First-principles data

alpha-Fe / GGA-PBE / magnetic moment per atom 2.2 Bohr magnetons per atom [measured: saturation moment per atom = 2.2 μB (bulk)]
CaB2SnO6 [R-3], at 16 GPa / HSE06@PBE / calculated minimum vertical band gap 6.757 eV
Ga2AlPAs2 [P3m1], -1.2% [0001] uniaxial strain / GGA-PBE / min. optical phonon freq. at Γ (imag. as negative) 59.14 cm-1
NaMg4Sc [F-43m], -2.4% uniaxial strain along [111] / GGA-PBEsol / mean atomic volume 24 Å3/atom
AlCu [Pm-3m] / EAM (force field) / mean atomic volume 14 Å3/atom [measured: AlCu (C2/m): volume = 14.03 Å³/atom (diffraction)]
Na2SrSiS4 [P-42_1m] / r²SCAN / calculated bandgap energy 3.4 eV [measured: Na2SrSiS4 (trigonal): band gap = 3.87 eV]
Pt3SeS5, sheet, +2.25% equibiaxial in-plane strain / HSE06@PBE (remark: doubtful) / ionization energy 6.8 eV
cubic perovskite SrSnO3, +2% [001] uniaxial strain / GGA-PBEsol / direction-averaged optical dielectric constant 4.612 / long-wavelength refractive index n∞ averaged over polarisation directions 2.147
CoRuAl2 [P4/mmm], +1.5% [001] uniaxial strain / GGA-PBEsol / DOS within ~0.2 eV of EF 0.548 states/eV per atom / ⟨vF⟩ 3.970 10⁵ m/s / E_strained − E_unstrained 2.178 meV per atom / uniaxial stress σ (positive in tension) 3.617 GPa
MgTiO3 [C2/m], +2% biaxial strain parallel to (001) / GGA-PBE / electron band mass 4.56 m_0
2H-WTe2 [P6_3/mmc], -4.5% biaxial strain parallel to (0001) / rev-vdW-DF2 / calculated minimum vertical band gap 0.902 eV
MoTa2VO8 [Cm] / rev-vdW-DF2 / magnetic moment per atom 0.3 Bohr magnetons per atom